Benchmark for SmCd (Pm-3m)

Volume: calculated: DFT (PBE) 29.77 Å³/atom; SevenNet-l3i5 (machine-learned potential) 27.93 Å³/atom | experiment: 26.81 Å³/atom (diffraction); 27.44 Å³/atom (diffraction)
Lattice constant a: calculated: DFT (PBE) 3.905 Å | experiment: 3.771 Å (diffraction); 3.8 Å (diffraction)
Net moment: calculated: DFT (PBE) 2.999 μB/atom; DFT (PBEsol) 3.122 μB/atom; r2SCAN meta-GGA 2.972 μB/atom; WC 3.009 μB/atom | experiment: 0.025 μB (saturation moment per atom, polycrystal, 77 K, magnetization)